Computed values

Task: estimate the PBEsol+DMFT result for tetragonal TiCrAl6 in P4/mmm.
Answer: calculated band gap Eg 0.0 eV

Task: estimate the r2SCAN+D3(BJ) result for trigonal VPt3Se6Te2 in P3m1 (+2% uniaxial strain along [11-20]).
Answer: calculated band gap Eg 0.0 eV

Q: What does HSE06 give for orthorhombic W6CoPtNi4 in Amm2 (-1.5% biaxial strain in the (100) plane)?
A: The calculated band gap Eg is 0.0 eV.

Task: estimate the HSE06 result for MnS6F2 in C2/m (spins alternating (010) planes).
Answer: calculated band gap Eg 2.5 eV

Task: estimate the M06-SX result for tetragonal Fr2NiH4 in I4/mmm (on the lattice of Fr2PtH4).
Answer: calculated band gap Eg 2.8 eV

Q: What does mTASK give for tetragonal NaAu3ZrTe4 in P-42m (-1.2% biaxial strain in the (100) plane)?
A: The calculated band gap Eg is 1.2 eV.

Task: estimate the PBEsol result for ferroelectric LiNbO3 in R3c.
Answer: calculated band gap Eg 3.5 eV
As measured, LiNbO3 (R3c) has a band gap of 4.2 eV (trigonal, single crystal).

Q: What does HSEsol give for Cs2HgSe2 in C2/m?
A: The calculated band gap Eg is 2.4 eV.
Measurements on Cs2HgSe2 (Pbam) find an optical gap of 3.0 eV (at an unstated temperature, by diffuse reflectance, on a powder).

Task: estimate the rSCAN result for orthorhombic WAs2 in Cmc21 (-1.5% uniaxial strain along [001]).
Answer: calculated band gap Eg 0.0 eV

Q: What does r²SCAN give for Co7AuIn4 in P-6m2?
A: The calculated band gap Eg is 0.0 eV.

Q: What does HSE06 give for tetragonal In2B2PSb3 in P-4m2 (remark: doubtful)?
A: The calculated band gap Eg is 0.3 eV.

Task: estimate the HSE06 result for trigonal Ga3AlNAs3 in P3m1.
Answer: calculated band gap Eg 0.0 eV

Q: What does evGW0@r2SCAN give for orthorhombic MgSn2ZnO4 in Imm2?
A: The calculated band gap Eg is 2.9 eV.

Q: What does TPSS give for LiBiO2 in P4/nmm?
A: The calculated band gap Eg is 1.1 eV.

Task: estimate the HSE06+D3(BJ) result for monoclinic C2H6Mg in P21/c.
Answer: calculated band gap Eg 3.6 eV

Task: estimate the r2SCAN0 result for scheelite-type YVO4 (at 1.5 GPa).
Answer: calculated band gap Eg 5.6 eV
In experiments on YVO4 (I41/amd) at ambient pressure, the optical gap is 4.0 eV (approximate absorption edge).